We ran rev-vdW-DF2 on Sn3Si5C8 (P3m1) and found that its atomic volume is 13.1 Å3/atom.

We ran r²SCAN+D3(BJ) on C12H6N2O2S (P21/c) (at 2 GPa) and found that its atomic volume is 9.6 Å3/atom. In experiments on C12H6N2O2S (P21/c) at ambient pressure, the volume is 10.99 Å³/atom (120 K, diffraction).

When O8PbSb2Sn (C2/m) is calculated with DFT (PBEsol), the atomic volume is 13.8 Å3/atom.

We ran PET-OMAD-S (machine-learned potential) on Cu4GeSiTi3 (P-62m) and found that its atomic volume is 13.5 Å3/atom.

When Z-phase CrNNb is calculated with DFT (PBEsol), the atomic volume is 10.9 Å3/atom. When it is measured, the volume is 11.36 Å³/atom (diffraction).

When CoO6PbRu (P-31c) is calculated with DFT (PBEsol), the atomic volume is 12.0 Å3/atom.

When HfPdSb (P-62m) (+0.5% biaxial strain in the (0001) plane) is calculated with DFT (PBEsol), the atomic volume is 19.1 Å3/atom.

When LaPt2Zn2 (I4/mmm) is calculated with DFT (PBEsol), the atomic volume is 18.9 Å3/atom.